Computed values

## Mn3Co5 (space group Pmm2), +4.5% biaxial strain in the (001) plane
r2SCAN meta-GGA results
magnetic moment per atom: 2.28 Bohr magnetons per atom

## SrCuO2 (space group Cmmm)
GGA-PBEsol results
lowest Γ-point phonon frequency excluding acoustic modes (imaginary reported as negative): 99.60 cm⁻¹

## Zr6CuTe2 (space group P-62m)
r²SCAN+SOC results
near-Fermi-level density of states (DOS, window half-width ≈ 0.2 eV): 0.502 states/eV per atom

## ordered Zr0.5Ti0.5Se2 (space group P2/m)
rev-vdW-DF2 results
average volume per atom: 23.2 Å^3/atom
experiment: volume = 23.13 Å³/atom (diffraction)

## FeRh4Zn2Sn (space group P4/mmm)
GGA-PBEsol results
enthalpy of formation: -0.37 eV per atom

## FeCo4Cu3 (space group Pmmm)
DFT-LDA results
magnetic moment per atom: 1.12 Bohr magnetons per atom

## Sc6In2N (space group Fm-3m)
r2SCAN meta-GGA results
near-Fermi-level density of states (DOS, window half-width ≈ 0.2 eV): 0.991 states/eV per atom
shear modulus (VRH average): 51.27 GPa
VRH Young's modulus: 126.9 GPa
single-crystal elastic constant C11: 126.9 GPa
single-crystal elastic constant C12: 57.23 GPa
single-crystal elastic constant C44: 66.42 GPa

## Ca6SO2I6 (space group P-31m)
SevenNet-l3i5+D3(BJ) (machine-learned potential) results
remark: without LO-TO splitting
highest optical phonon frequency at Γ: 285 cm⁻¹